Computed values

r2SCANh gives BiRhHf15Ti7O48 (Cmm2, no. 35) a volume per atom of 11.8 Å^3/atom.

r2SCAN+rVV10 predicts that AlNbSe2I5 (C2/m, no. 12) has a volume per atom of 35.3 Å^3/atom.

Measurements on Ga2S3 (Cc) find a volume of 21.34 Å³/atom (294 K, diffraction). r2SCAN+rVV10 gives gallium(III) sulfide (Ga2S3) (Cmc2_1, no. 36) a volume per atom of 21.6 Å^3/atom.

DFT-PBEsol predicts that Ni2ZnGe (Fm-3m) has a volume per atom of 11.7 Å^3/atom.

r2SCANh gives Ag16Al15SbSe24S8 (P1, no. 1) a volume per atom of 23.9 Å^3/atom.

hybrid DFT (HSE06) predicts that LaAsO3 (P2_1/c, no. 14) has a volume per atom of 15.2 Å^3/atom.

In the lab, Ca(OH)2 (P-3m1) shows a volume of 10.96 Å³/atom (diffraction). r2SCAN+rVV10 gives slaked lime (Ca(OH)2) (P-3m1, no. 164) a volume per atom of 10.5 Å^3/atom.

r2SCAN+rVV10 gives Pt2SnH2 (I4/mmm, no. 139) a volume per atom of 12.0 Å^3/atom.

Measurements on NbZn3 (Pm-3m) find a volume of 15.22 Å³/atom (diffraction). DFT-PBEsol predicts that L12 NbZn3 has a volume per atom of 14.6 Å^3/atom.

hybrid DFT (HSE06) predicts that CdIn2GeN4 (I-42m, no. 121) has a volume per atom of 14.2 Å^3/atom.

DFT (r2SCAN) gives Na15CuSi16O16N16 (P1, no. 1) a volume per atom of 11.5 Å^3/atom.

DFT (r2SCAN) predicts that LiNb8O10 (Pmmm) has a volume per atom of 11.8 Å^3/atom.

DFT (r2SCAN) predicts that LaBi12Sc11O36 (P1) has a volume per atom of 13.9 Å^3/atom.

DFT (r2SCAN) predicts that Ca2BiSbO6 (R3, no. 146) has a volume per atom of 14.1 Å^3/atom.

DFT (r2SCAN) predicts that double perovskite Ba2MgUO6 has a volume per atom of 14.8 Å^3/atom.

DFT (r2SCAN) predicts that Sc37Si30S7 (Cmm2) has a volume per atom of 18.9 Å^3/atom.

DFT (r2SCAN) predicts that Hf2Pb (P63/mmc) has a volume per atom of 22.2 Å^3/atom.

DFT (r2SCAN) predicts that Hf12Mo3C14 (Cm, no. 8) (non-spin-polarized) has a volume per atom of 12.4 Å^3/atom.

DFT (r2SCAN) predicts that Ti6V7C12 (R-3, no. 148) has a volume per atom of 9.8 Å^3/atom.

DFT (r2SCAN) predicts that CsRbLiPO4 (Pnma, no. 62) has a volume per atom of 16.7 Å^3/atom.

DFT (r2SCAN) predicts that Na2CrGe8Te11 (P1, no. 1) has a volume per atom of 27.5 Å^3/atom.

Experiment gives TaNi2 (I4/mmm) a volume of 13.23 Å³/atom (diffraction). DFT-PBEsol gives C11b TaNi2 a volume per atom of 12.8 Å^3/atom.

DFT (r2SCAN) predicts that MoAl4 (Im-3m) has a volume per atom of 20.3 Å^3/atom.

DFT (r2SCAN) predicts that Cs2Li2SiO4 (P-1, no. 2) has a volume per atom of 16.0 Å^3/atom.

r2SCAN+rVV10 gives Zn3PbSn2P6 (Fdd2, no. 43) a volume per atom of 22.8 Å^3/atom.

DFT (r2SCAN) gives Fe3Co3B2Te (P42/mcm) a volume per atom of 11.8 Å^3/atom.

DFT (r2SCAN) predicts that LiTaWO6 (R3, no. 146) has a volume per atom of 11.6 Å^3/atom.

Experimentally, TiO2 (P42/mnm) has a volume of 10.39 Å³/atom (diffraction). r2SCAN+U gives titanium dioxide(B) (C2/m, no. 12) a volume per atom of 11.9 Å^3/atom.

DFT (r2SCAN) gives Ag7Zr4O12 (P31m, no. 157) a volume per atom of 16.2 Å^3/atom.

DFT (r2SCAN) predicts that Ag2Ta2O7 (Fd-3m, no. 227) has a volume per atom of 12.8 Å^3/atom.

DFT (r2SCAN) gives ScHf3O6 (Cmm2, no. 35) a volume per atom of 10.8 Å^3/atom.

DFT (r2SCAN) predicts that Fe2TaSi (Fm-3m, no. 225) has a volume per atom of 12.4 Å^3/atom.